First-principles data

We ran DFT-r2SCAN on GaAl<sub>4</sub>PAs<sub>4</sub> (Imm2) (at 6 GPa) and found that its unit-cell edge length a is 3.898 Å, its unit-cell parameter b is 19.48 Å, its c is 5.506 Å, its crystal density is 4.037 g/cm3, its avg. NN distance r<sub>NN</sub> is 2.370 Å and its shortest bond length from Ga to its first coordination sphere is 2.344 Å.
We ran DFT-r2SCAN on InAl<sub>4</sub>P<sub>4</sub>Sb (R3m) (-1.5% uniaxial strain along [11-20]) and found that its unit-cell edge length a is 4.028 Å, its c is 49.56 Å, its crystal density is 3.385 g/cm3, its avg. NN distance r<sub>NN</sub> is 2.400 Å, its shortest bond length from P to its first coordination sphere is 2.355 Å and its longest center-to-vertex distance in the P coordination polyhedron is 2.508 Å.
When PNO<sub>2</sub>F<sub>6</sub> (Cmmm) (at 0.5 GPa) is calculated with HSE06+D3, the unit-cell edge length a is 6.463 Å, the c is 5.247 Å, the crystal density is 2.678 g/cm3, the avg. NN distance r<sub>NN</sub> is 1.463 Å, the shortest bond length from P to its first coordination sphere is 1.602 Å and the longest center-to-vertex distance in the P coordination polyhedron is 1.616 Å.
When SrCa<sub>2</sub>O<sub>3</sub> (P-3m1) (at 4 GPa) is calculated with DFT-r2SCAN, the unit-cell edge length a is 3.443 Å, the c is 8.461 Å, the crystal density is 4.125 g/cm3, the avg. NN distance r<sub>NN</sub> is 2.421 Å, the shortest bond length from O to its first coordination sphere is 2.404 Å and the longest center-to-vertex distance in the O coordination polyhedron is 2.506 Å.
When ordered GaP<sub>0.8</sub>Sb<sub>0.2</sub> (R3m) (at 4.5 GPa) is calculated with DFT-r2SCAN, the unit-cell edge length a is 3.880 Å, the c is 47.71 Å, the crystal density is 4.759 g/cm3, the avg. NN distance r<sub>NN</sub> is 2.343 Å, the shortest bond length from P to its first coordination sphere is 2.303 Å and the longest center-to-vertex distance in the P coordination polyhedron is 2.358 Å.
When TiRhCuGa (F-43m) (+1.2% biaxial strain in the (111) plane) is calculated with DFT-r2SCAN, the unit-cell edge length a is 6.073 Å, the crystal density is 8.428 g/cm3, the avg. NN distance r<sub>NN</sub> is 2.579 Å, the shortest bond length from Ga to its first coordination sphere is 2.568 Å, the longest center-to-vertex distance in the Ga coordination polyhedron is 2.650 Å and the (111) out-of-plane strain is -0.958 %.
We ran DFT-r2SCAN on TiNiGe (Pnma) (+0.75% biaxial strain in the (001) plane) and found that its unit-cell edge length a is 6.275 Å, its unit-cell parameter b is 3.752 Å, its c is 7.052 Å, its crystal density is 7.168 g/cm3, its avg. NN distance r<sub>NN</sub> is 2.444 Å and its shortest bond length from Ti to its first coordination sphere is 2.617 Å. As measured, TiNiGe (Pnma) has a = 6.244, b = 3.747, c = 7.147 Å (powder, experimental cell quoted from ICSD 53862, on the paper's own axes). As measured, unstrained TiNiGe (NiTiSi type, Pnma) has a density of 7.11 g/cm³ (293 K, X-ray density, X-ray diffraction).
We ran DFT-r2SCAN on smithsonite (ZnCO<sub>3</sub>) (-1% biaxial strain in the (11-20) plane) and found that its unit-cell edge length a is 4.625 Å, its c is 14.81 Å, its crystal density is 4.514 g/cm3, its avg. NN distance r<sub>NN</sub> is 1.443 Å, its shortest bond length from C to its first coordination sphere is 1.284 Å and its longest center-to-vertex distance in the C coordination polyhedron is 1.284 Å. In experiments on unstrained ZnCO3 (R-3c), the density is 4.4 g/cm³ (298 K). In experiments on unstrained ZnCO3 (smithsonite, R-3c), a = 4.653 Å.